DFT results

- CuAu-type InGaAs2, +0.8% biaxial strain parallel to (001): HSE06 calculated band gap 0.64 eV [experimental value: Ga0.5In0.5As (alloy): band gap 0.8 eV (polycrystal, 100 K, direct, n = 5e16 to 2.5e18 cm-3, photoconductivity)]
- SnTiS4 (space group P-3m1): GW (G0W0 from PBEsol) calculated band gap 1.10 eV
- ZrHfO4 (space group P-4m2), +1% biaxial strain parallel to (001): GW (G0W0 from PBEsol) calculated band gap 5.76 eV
- ZrPt2NiSi4 (space group Pm), under uniaxial strain of -2.4% in the [001] direction: PBEsol calculated band gap 0.00 eV
- Cd4SSe2Te (space group P3m1), -0.75% biaxial strain parallel to (0001): r²SCAN calculated band gap 0.43 eV
- Zr3Hf (space group Pm-3m): PBEsol calculated band gap 0.00 eV
- AgBiSeCl2 (space group Cmcm), cell parameters taken from AgBiSCl2: PBEsol+D3(BJ) calculated band gap 1.09 eV
- thallium(I) sulfide, two-dimensional (2D) nanosheet: HSE06@PBE calculated band gap 1.92 eV
- SiSn (space group Cm), sheared by +1.5% between the [100] and [010] axes: r²SCAN calculated band gap 0.00 eV
- Ni6In2BiSb (space group Pmm2), -0.5% biaxial strain parallel to (100): r²SCAN calculated band gap 0.00 eV
- GeS, sheet, +1.2% biaxial strain in its plane: PBE0@PBE calculated band gap 3.19 eV
- PbCdSSe (space group P6_3mc), under uniaxial strain of -1.5% in the [0001] direction: HSE06 calculated band gap 1.84 eV
- Na8Ti3SnO12 (space group C2): HSE03 calculated band gap 4.42 eV
- scheelite-type strontium molybdate (space group I4_1/a), sheared by +4.5% between the [001] and [110] axes: PBE calculated band gap 3.71 eV
- tin disulfide, two-dimensional (2D) nanosheet: rev-vdW-DF2 calculated band gap 1.47 eV
- ScCu2InO4 (space group C2/m), +1.5% uniaxial strain along [001]: HSE06 calculated band gap 2.54 eV
- WMoRu6 (space group P-6m2), under uniaxial strain of -2% in the [0001] direction: PBE calculated band gap 0.00 eV
- MgCd3Te4 (space group Cm), +2.4% biaxial strain parallel to (010): r2SCAN+rVV10 calculated band gap 1.38 eV
- SnGeO4 (space group Cmmm): GW (G0W0 from PBEsol) calculated band gap 2.67 eV
- In6Se5S, sheet, -1% biaxial strain in its plane: PBE0@PBE calculated band gap 3.11 eV
- SnSi3C4 (space group P3m1): GW (G0W0 from PBE) calculated band gap 1.77 eV
- Ga2AlPAs2 (space group Imm2), -0.5% biaxial strain parallel to (001): mBJ calculated band gap 2.06 eV
- RbCuO (space group I4/mmm), started as I4/mmm: revPBE+D3(BJ) calculated band gap 1.27 eV
- cubic Ba2BiTaO6 (space group Fm-3m), (110) in-plane biaxial strain of +1%, no out-of-plane cell relaxation: PBEsol calculated band gap 2.54 eV [experimental value: Ba2BiTaO6 (R-3): band gap 3.2 eV (film, 40 nm, optical absorption)]